* cubic CaZrO3: WC heat of formation -3.22 eV per atom; vs experiment: CaZrO3 (Pnma): formation enthalpy -1767 kJ/mol (298 K, Kubaschewski's thermochemical tables)
* Mn2FeCo3Ni6 [Pmm2, #25]: MACE-MPA-0 (machine-learned potential) heat of formation -0.06 eV per atom
* Ba2AlNbO6 [Fm-3m, #225]: DFT-PBEsol heat of formation -3.06 eV per atom
* Cd2SeTe [P3m1]: DFT (LDA) heat of formation -0.40 eV per atom
* ZrSi3C2Ge2 [Cmm2]: DFT-r2SCAN heat of formation 0.13 eV per atom
* Co2TiAl4 [Cm, #8]: DFT-PBEsol heat of formation -0.36 eV per atom
* PtNi4Si10 [Immm, #71]: DFT-PBE heat of formation -0.36 eV per atom
* PtPb4C4Sn [P3m1]: DFT-PBE (remark: doubtful: it includes the strain energy of another functional's geometry) heat of formation 1.23 eV per atom
* La2NiGeO6 [P4/mmm]: DFT (LDA) (remark: doubtful: it includes the strain energy of another functional's geometry) heat of formation -2.64 eV per atom
* YNiC2 [Amm2]: WC heat of formation -0.43 eV per atom
* Cd3SSe2 [P3m1, #156]: SevenNet-0 (machine-learned potential) heat of formation -0.63 eV per atom
* NbMo3As4 [Pm]: optB86b-vdW (remark: doubtful: it includes the strain energy of another functional's geometry) heat of formation -0.32 eV per atom
* Hg2AsCl [R3m, #160]: PBE+D3(BJ) heat of formation -0.14 eV per atom
* MoWTe4, 2D slab: optB86b-vdW heat of formation -0.06 eV per atom
* Al4Te2SeS [P3m1, #156]: PBE+D3(BJ) heat of formation -0.48 eV per atom
* SnPtS4, 2D slab: PET-MAD-S 1.6 (machine-learned potential) heat of formation -0.49 eV per atom